## Li₃Fe₆O₁₀ (space group P1, no. 1)
r2SCAN+U results
atomic volume: 9.8 Å^3/atom

## PbF₄ (space group I4/mmm, no. 139)
DFT (r2SCAN) results
atomic volume: 14.7 Å^3/atom
lab value: volume 14.48 Å³/atom (diffraction)

## Au₃TaS₄ (space group P4̄3m, no. 215)
DFT (r2SCAN) results
atomic volume: 26.1 Å^3/atom

## Mg₃AsP (space group P3m1, no. 156)
DFT (r2SCAN) results
atomic volume: 20.3 Å^3/atom